- Sr2CaHf3O9 (Pm): DFT (PBEsol) theoretical minimum direct band gap 4.233 eV
- magnesium silver fluoride Mg2AgF5 (Cmcm, No. 63), under biaxial strain of -2% in the (001) plane: r2SCAN+D4 theoretical minimum direct band gap 2.793 eV
- In2GaTeSe2 (Cm, No. 8), uniaxial strain ∥ [100]: -1%: HSE06+D3 theoretical minimum direct band gap 1.312 eV
- ordered Zr0.75Ti0.25O2 (I-42m, No. 121), under biaxial strain of -0.8% in the (001) plane: GW (G0W0 from r2SCAN) theoretical minimum direct band gap 5.519 eV
- Cd4Hf3SnO12 (P-1), -3% uniaxial strain along [001]: BEEF-vdW theoretical minimum direct band gap 2.359 eV
- Al5As4Sb (Imm2), +3.6% biaxial strain in the (001) plane: hybrid DFT (HSE06) theoretical minimum direct band gap 1.646 eV, strain energy 20.44 meV per atom, average in-plane stress (tensile positive) 3.639 GPa
- kesterite Cu2CdSnSe4: hybrid DFT (HSE06) theoretical minimum direct band gap 0.741 eV [observed: Cu2CdSnSe4 (tetragonal, I-42m): band gap 0.89 eV]
- CO2 (P21/c): hybrid DFT (HSE06) theoretical minimum direct band gap 8.562 eV, direction-averaged hole mass mh (harmonic mean) 1.680 m₀
- Ag3PS4 (I-42m, No. 121): PBEsol+D3 theoretical minimum direct band gap 1.372 eV [observed: Ag3PS4 (Pmn21): band gap 2.43 eV (powder, diffuse reflectance)]
- SiTe (C2, No. 5), +1% [100] uniaxial strain, lateral dimensions fixed: r2SCAN+D4 theoretical minimum direct band gap 0.669 eV
- CaAu2GeS2Se2 (C2, No. 5): PBE0 theoretical minimum direct band gap 2.850 eV
- ordered AlSe0.5S0.5 (P21/m, No. 11), at the lattice parameters of Ga2SeS: DFT (LDA) theoretical minimum direct band gap 1.784 eV
- ordered Ba1.5Sr0.5GeO3 (P-3m1, No. 164), (10-10) biaxial strain, ε∥ = +2%, ε⊥ = 0: B1WC theoretical minimum direct band gap 3.119 eV
- Pb2Mg2SSe3 (P4mm), at 4.5 GPa: DFT (PBEsol) theoretical minimum direct band gap 0.775 eV
- ScGe2BiTe5 (P3m1, No. 156), under biaxial strain of -2% in the (0001) plane: hybrid DFT (HSE06) theoretical minimum direct band gap 0.991 eV
- ordered In0.25Ga0.375Al0.375P (P3m1, No. 156): GW (G0W0 from HSE06) theoretical minimum direct band gap 2.243 eV
- Na3AsS4 (I-42m, No. 121): DFT (PBEsol) theoretical minimum direct band gap 2.243 eV
- BiSbP2Te6 (Cm, No. 8), under biaxial strain of -3% in the (100) plane: HSE06+D3(BJ) theoretical minimum direct band gap 0.573 eV
- chromium nickel fluoride CrNiF6 (R-3, No. 148): r2SCAN+rVV10 theoretical minimum direct band gap 0.491 eV
- AsGaCl6 (R-3): DD-r2SCANH theoretical minimum direct band gap 3.576 eV
- lanthanum silver antimonide LaAg3Sb2 (P-3m1, No. 164), under +2.25% shear between [1-100] and [11-20]: hybrid DFT (HSE06) (remark: doubtful: the gap is so narrow that the bands may be crossed or inverted) theoretical minimum direct band gap 0.746 eV
- ordered In0.6Ga0.4As0.6Sb0.4 (I-4m2, No. 119), uniaxial strain ∥ [100]: -2.4%: hybrid DFT (HSE06) theoretical minimum direct band gap 0.175 eV
- LuAuSSe (C2/m, No. 12): N12-SX theoretical minimum direct band gap 1.764 eV
- zirconium tin platinum sulfide ZrSnPtS6 (P3m1, No. 156), under biaxial strain of -0.5% in the (0001) plane: HSE06+D3 theoretical minimum direct band gap 2.099 eV, strain energy 0.681 meV per atom, average in-plane stress (tensile positive) -0.961 GPa